{"compound": "Co2HfAl", "space_group": "Fm-3m", "method": "DFT (r2SCAN)", "maximum local magnetic moment [Bohr magnetons]": 1.18, "net magnetization [T]": 0.00, "spin polarization ratio at the Fermi energy (absolute value) [%]": 0.00, "energy change from FM to the most stable non-FM ordering [meV per magnetic atom]": -37, "observed": "saturation moment per atom = 0.205 μB"}
{"compound": "manganese distannide", "space_group": "I4/mcm", "method": "DFT (r2SCAN)", "maximum local magnetic moment [Bohr magnetons]": 3.58, "net magnetization [T]": 0.00, "spin polarization ratio at the Fermi energy (absolute value) [%]": 0.00, "energy change from FM to the most stable non-FM ordering [meV per magnetic atom]": -78, "observed": "ordered moment = 2.33 μB (tetragonal, for Mn, 4.2 K)"}
{"compound": "Ba4FeO8Ta", "space_group": "Cmmm", "method": "r2SCAN+U", "maximum local magnetic moment [Bohr magnetons]": 4.00, "net magnetization [T]": 0.00, "energy change from FM to the most stable non-FM ordering [meV per magnetic atom]": -13}
{"compound": "AmO6Sr2Zr", "space_group": "P4/mmm", "method": "DFT (r2SCAN)", "maximum local magnetic moment [Bohr magnetons]": 4.43, "net magnetization [T]": 0.00}